trigonal WVN2 (P-3m1, #164) | PBE | volume 9.5 Å³ per atom
monoclinic Y3In2Ga3N8 (Cm, #8) | PET-OMAD-S (machine-learned potential) | volume 12.2 Å³ per atom
orthorhombic ordered InP0.4Sb0.6 (Imm2, #44) | r2SCAN | volume 31.1 Å³ per atom
monoclinic Pt4Au (C2/m, #12) | EAM (force field) | volume 15.5 Å³ per atom
MoRuN2 (P63/mmc) | PBE | volume 10.0 Å³ per atom
hexagonal Mn3Sn (P6_3/mmc, #194) | PET-OMat-S (machine-learned potential) | volume 13.1 Å³ per atom
rhombohedral CdSiO3 (R32, #155) | MACE-MPA-0 (machine-learned potential) | volume 10.5 Å³ per atom [lab value: CdSiO3 (P21/c): volume 12.62 Å³/atom (293 K, diffraction)]
cubic W3Re (Pm-3n, #223) | RPBE | volume 16.2 Å³ per atom
trigonal HgZnSSe (P3m1, #156) | MACE-MPA-0 (machine-learned potential) | volume 25.2 Å³ per atom
tetragonal NaBi (P4/mmm, #123) | PBE | volume 29.1 Å³ per atom
tetragonal HfSnC2 (P-4m2, #115) | PBE | volume 16.4 Å³ per atom
Hf4N3 (I4/mmm) | PET-MAD-S 1.6 (machine-learned potential) | volume 13.2 Å³ per atom